Computed values

DFT (r2SCAN) run on cubic CaZrO3 in Pm-3m finished: density = 4.283 g/cm3, mean nearest-neighbor separation = 2.226 Å, a-axis lattice constant = 4.112 Å, average of the 6 shortest interatomic distances from the Zr site = 2.056 Å; vs experiment: a = 4.02 Å (diffraction); CaZrO3 (perovskite type, Pnma): density 4.621 g/cm³ (X-ray cell volume)
PBE0-1/3 run on orthorhombic MgBe4S2Se3 in #44 finished: calculated lowest direct band-gap energy E_dir = 4.793 eV
DFT (r2SCAN) run on triclinic ordered Na0.75Li0.25HSe in #1 finished: average high-frequency dielectric constant = 2.838, mean long-wavelength refractive index = 1.685
WC run on VNi6Bi in P4/mmm, -3% biaxial strain in the (001) plane, other dimensions held (remark: doubtful: the average over energy may be far from the value at the Fermi level itself, and can even change the other way) finished: electronic density of states near the Fermi level (within about 0.2 eV) = 0.765 states/eV per atom
DFT (r2SCAN) run on trigonal W3NbSi2C6 in #156 finished: min. optical phonon freq. at Γ (imag. as negative) = 43.87 cm^-1
DFT (PBEsol) run on tetragonal Mg4LaZn in #123 finished: bulk modulus = 40 GPa
MACE-MPA-0 (machine-learned potential) run on tetragonal BaCa2LaAu in #123 finished: Hill-averaged shear modulus GH = 10.58 GPa, Young's modulus E in the Hill approximation = 27.51 GPa, c11 = 36.04 GPa, c12 = 10.37 GPa, c13 = 15.05 GPa, c33 = 60.62 GPa
OFR2 run on rhombohedral CoCu3 in #166 finished: calculated VBM–CBM gap = 0.00 eV
DFT (r2SCAN) run on trigonal SrZnCdF6 in #149, +2% biaxial strain parallel to (0001) finished: min. optical phonon freq. at Γ (imag. as negative) = 54.49 cm^-1, average high-frequency dielectric constant = 2.210, mean long-wavelength refractive index = 1.486, optical anisotropy Δn (ne − no) = -0.049
vdW-DF-cx run on tetragonal Cd4O3S in #121, at p = 12 GPa finished: volume per atom = 14.5 Å³/atom
vdW-DF2 run on CuInSe2 in Pm, at 0.5 GPa (remark: without LO-TO splitting) finished: highest-frequency Γ mode without LO–TO splitting = 193 cm^-1; vs experiment: CuInSe2 (I-42d) at ambient pressure: highest zone-centre phonon 212 cm⁻¹ (unpolarised far-infrared reflectivity)
OFR2 run on Mg2RuIn2Ga in C2/m finished: electronic density of states near the Fermi level (within about 0.4 eV) = 0.422 states/eV per atom
hybrid DFT (HSE06) run on orthorhombic Rb2NbSeBr3Cl2 in #42 finished: E_f = -1.52 eV per atom
DFT (PBEsol) run on NaBaHgSb in F-43m finished: calculated VBM–CBM gap = 0.80 eV
rVV10 run on rhombohedral Cu2SnBr6 in #148, at p = 4 GPa finished: volume per atom = 24.5 Å³/atom
r2SCAN+rVV10 run on tetragonal NbFePt2 in #123 finished: E_f = -0.46 eV per atom